Calculated properties

Task: estimate the DFT-HSE06 result for F2LiO2Ta (No. 119).
Answer: calculated smallest direct band-gap energy E_g,dir 5.06 eV

Task: estimate the r2SCAN+rVV10 result for Br4CaSn (No. 11).
Answer: formation energy from the elements -1.53 eV atom⁻¹

Task: estimate the DFT-r2SCAN result for VBC (Cmcm).
Answer: calculated band gap 0.00 eV

Q: What does r2SCAN+U give for CuNiO2 (No. 5)?
A: The atomic volume is 9.5 Å³ per atom.

Task: estimate the DFT-r2SCAN result for CuP2RhSr (No. 129).
Answer: calculated density 5.81 g/cc, energy relative to competing phases 41 meV atom⁻¹, E_coh 4.44 eV atom⁻¹ and D(E_F) 0.41 per eV per atom

Task: estimate the DFT-r2SCAN result for N2Na2Ti (No. 129).
Answer: formation energy from the elements -0.86 eV atom⁻¹

Task: estimate the an optimally tuned hybrid (PBE-based) result for wurtz-kesterite GeLi2Se4Zn.
Answer: tuned percentage of short-range HF exchange 34.2 % and spread of the WF selected for tuning 2.29 Å²

Task: estimate the DFT-PBE result for Ruddlesden-Popper Al2La2O7Sr.
Answer: calculated density 5.97 g/cc, energy relative to competing phases 19 meV atom⁻¹ and E_coh 6.42 eV atom⁻¹

Task: estimate the HSEsol result for Ba2Se3Zn (No. 62).
Answer: calculated band gap 2.49 eV

Task: estimate the DFT-HSE06 result for AlKP2Rb2 (No. 72).
Answer: calculated band gap 1.64 eV

In experiments on IK4LiO6 (Pbca), the volume is 15.27 Å³/atom (diffraction).
Task: estimate the DFT-r2SCAN result for IK4LiO6 (No. 12).
Answer: atomic volume 15.6 Å³ per atom

As measured, Li2CrO4 (phenacite structure, R-3) has a density of 2.426 g/cm³.
Q: What does DFT-r2SCAN give for dilithium chromate (Li2CrO4) (No. 122)?
A: The calculated density is 2.67 g/cc, the energy relative to competing phases is 13 meV atom⁻¹ and the E_coh is 4.70 eV atom⁻¹.

Q: What does HSE06+D3 give for Ag2Bi2CaSr (No. 156)?
A: The formation energy from the elements is -0.73 eV atom⁻¹.

Task: estimate the DFT-r2SCAN result for the (11-20) surface of Be2TiO4 (R-3).
Answer: E_surf 1.23 J m⁻²

Q: What does r2SCAN+rVV10 give for POBr3 (Pnma)?
A: The magnetization M is 0.00 μB per atom.

Q: What does DFT-PBE give for B3Pt4 (No. 8)?
A: The formation energy from the elements is -0.12 eV atom⁻¹.

Q: What does DFT-HSE06 give for Cr2O12Sr3W2 (No. 160)?
A: The calculated band gap is 2.75 eV.

Q: What does DFT-r2SCAN give for OsPS (No. 14)?
A: The atomic volume is 15.4 Å³ per atom.

Q: What does DFT-HSE06 give for Au2BaS4Sn (No. 23)?
A: The atomic volume is 27.2 Å³ per atom.

Task: estimate the r2SCAN+rVV10 result for lanthanum chromium triantimonide (LaCrSb3) (No. 57).
Answer: formation energy from the elements -0.66 eV atom⁻¹

Task: estimate the r2SCAN+U result for MnNiO7P2 (No. 5).
Answer: calculated density 3.97 g/cc and energy relative to competing phases -5 meV atom⁻¹

As measured, LiBeSb (P63mc) has a volume of 16.78 Å³/atom (diffraction).
Task: estimate the DFT-r2SCAN result for LiBeSb (F-43m).
Answer: atomic volume 17.0 Å³ per atom

Task: estimate the DFT-HSE06 result for Au3Bi4La3 (No. 220).
Answer: magnetization M 0.00 μB per atom

Task: estimate the DFT-HSE06 result for F6MnTl2 (No. 129).
Answer: atomic volume 17.6 Å³ per atom

As measured, Tl4SiS4 (phase not stated) has a band gap of 2.2 eV.
Task: estimate the an optimally tuned hybrid with spin-orbit coupling result for Tl4SiS4 (Cc).
Answer: calculated band gap 2.42 eV

Q: What does DFT-PBE give for MoCl3·H2O (No. 2)?
A: The magnetization M is 0.43 μB per atom.

Task: estimate the r2SCAN+rVV10 result for B6CuSi (No. 12).
Answer: atomic volume 9.2 Å³ per atom

Q: What does DFT-HSE06 give for CsF4Mn (No. 55)?
A: The calculated smallest direct band-gap energy E_g,dir is 3.75 eV.

Task: estimate the r2SCAN+U result for Ba2O6TlU (No. 225).
Answer: formation energy from the elements -2.81 eV atom⁻¹

Task: estimate the r2SCAN+U result for BaCrF4 (Fddd).
Answer: calculated density 4.36 g/cc

Q: What does r2SCAN+rVV10 give for potassium dicyanamide (KC2N3) (No. 146)?
A: The rigidity modulus is 34 GPa and the elastic modulus is 87 GPa.

Q: What does r2SCAN+rVV10 give for AlCrF5 (C2/c) (remark: the magnetic order is undecided)?
A: The maximum atomic magnetic moment μ_max is 3.07 μ_B, the saturation magnetisation μ_0M_s is 0.57 T and the energy of the lowest non-ferromagnetic order relative to the ferromagnetic state is 0.0 meV per magnetic atom.